| Compound | Symmetry | System | Theory | Result | experimental value |
|---|---|---|---|---|---|
| hexagonal ordered Ge0.75Si0.25 | P-6m2, No. 187 | - | DFT (r2SCAN) | lowest q = 0 optical phonon frequency ν_opt (minus sign if imaginary) 55.20 cm-1 | - |
| WO3 | Pm-3m | - | rVV10 | lowest q = 0 optical phonon frequency ν_opt (minus sign if imaginary) -281.5 cm-1 | - |
| monoclinic Al2GaScN4 | Pm, No. 6 | - | PET-OMat-S (machine-learned potential) | lowest q = 0 optical phonon frequency ν_opt (minus sign if imaginary) 147.3 cm-1 | - |
| trigonal ZnCdSeTe | P3m1, No. 156 | uniaxially strained by +2.4% along [11-20] | Stillinger-Weber (force field) | lowest q = 0 optical phonon frequency ν_opt (minus sign if imaginary) 68.24 cm-1 | - |
| orthorhombic HfSiO4 | Cmmm, No. 65 | (001) biaxial strain, ε = -3% | optB88-vdW | lowest q = 0 optical phonon frequency ν_opt (minus sign if imaginary) 132.2 cm-1 | - |
| tetragonal Hf2PbSrO6 | P4/mmm, No. 123 | - | SevenNet-l3i5 (machine-learned potential) | lowest q = 0 optical phonon frequency ν_opt (minus sign if imaginary) -91.46 cm-1 | - |
| cotunnite SrF2 | - | - | DFT-PBE | lowest q = 0 optical phonon frequency ν_opt (minus sign if imaginary) 52.27 cm-1; average electronic part of the relative permittivity 2.368; directionally averaged long-wavelength refractive index 1.539 | refractive index = 1.482 (at 589 nm, cation coordination 9, mean if anisotropic); SrF2 (Fm-3m): electronic permittivity = 2.07 (on a single crystal) |
| rhombohedral GaBSb2 | R3m, No. 160 | - | SevenNet-0 (machine-learned potential) | lowest q = 0 optical phonon frequency ν_opt (minus sign if imaginary) 61.95 cm-1 | - |